DFT results

Task: estimate the HSE06 hybrid DFT result for CSbV₂ (space group P6₃/mmc) (ε_biax = +1.5% in the (0001) plane).
Answer: theoretical band gap 0.00 eV

Task: estimate the HSEsol result for AlCo₂Cu₂Ni (space group Imm2) (in the unit cell of IrCo₂Cu₂Al).
Answer: net magnetic moment 0.79 μB/atom

Task: estimate the GGA-PBEsol result for Cs₂F₆KTi (space group Fm3̄m) (ε_biax = -0.75% in the (111) plane).
Answer: volume 18.4 Å³/atom
Experimentally, unstrained Cs2F6KTi (Fm-3m) has a volume of 18.93 Å³/atom (diffraction).

Task: estimate the HSE06 hybrid DFT result for ordered Ba₀.₅Sr₀.₅ScF₅ (space group C2).
Answer: theoretical band gap 9.02 eV

Task: estimate the DD-r²SCANH result for AgS₇Sc₅Se (space group R3m).
Answer: theoretical smallest direct gap 2.595 eV

Task: estimate the r2SCAN meta-GGA result for ordered Mg₀.₈Zn₀.₂Se₀.₄Te₀.₆ (space group Cm).
Answer: theoretical band gap 2.12 eV

Q: What does BEEF-vdW give for Pd₁₀TaV (space group C2/m)?
A: The volume is 15.6 Å³/atom.

Q: What does GGA-PBEsol give for CrTa₇ (space group I4/mmm) (in the unit cell of V₇Cr)?
A: The density of states within about 0.2 eV of the Fermi level is 0.836 states/eV per atom, the shear modulus (Hill average) is 126.8 GPa, the Young's modulus (Hill average) is 353.5 GPa, the elastic constant C11 is 715.5 GPa, the elastic constant C12 is 476.4 GPa and the elastic constant C13 is 465.9 GPa.

Task: estimate the GGA-PBEsol result for As₂AuK₅ (space group R3̄m).
Answer: elastic constant C33 50.71 GPa, elastic constant C44 4.01 GPa, Poisson's ratio (Hill average) 0.321, longitudinal speed of sound in a polycrystal 2.929 km/s, transverse speed of sound in a polycrystal 1.504 km/s and elastic Debye temperature 159.1 K

Q: What does r²SCAN+rVV10 give for AlSbSe (space group Cm)?
A: The density is 4.263 g/cm³, the mean distance to the nearest neighbour is 2.506 Å, the lattice constant a is 15.71 Å, the lattice constant b is 3.908 Å, the lattice constant c is 6.289 Å and the β of the conventional cell is 113.3 °.

Q: What does GGA-PBEsol give for La3Pt2N3P2 (space group I4/mmm) (remark: without LO-TO splitting)?
A: The highest zone-center phonon frequency is 865 cm-1.

Task: estimate the r2SCAN meta-GGA result for C₂PbTa₄Zn (space group P6̄m2).
Answer: density 13.86 g/cm³, mean distance to the nearest neighbour 2.372 Å, lattice constant a 3.186 Å, lattice constant c 13.91 Å and mean distance from the Pb site to its 12 nearest neighbours 3.119 Å

Task: estimate the BEEF-vdW result for Ti3Co5 (space group Cmmm) (+0.5% uniaxial strain along [001]).
Answer: net magnetic moment 0.10 μB/atom

Q: What does HSE06 hybrid DFT give for Fe3Pt8 (space group C2/m)?
A: The theoretical band gap is 0.00 eV.

Q: What does GGA-PBEsol give for Mg₂Ni₃Si Laves phase?
A: The volume is 12.9 Å³/atom.

Task: estimate the r²SCAN-L result for Al₃GaN₃Sb (space group Cm).
Answer: density of states within about 0.2 eV of the Fermi level 0.289 states/eV per atom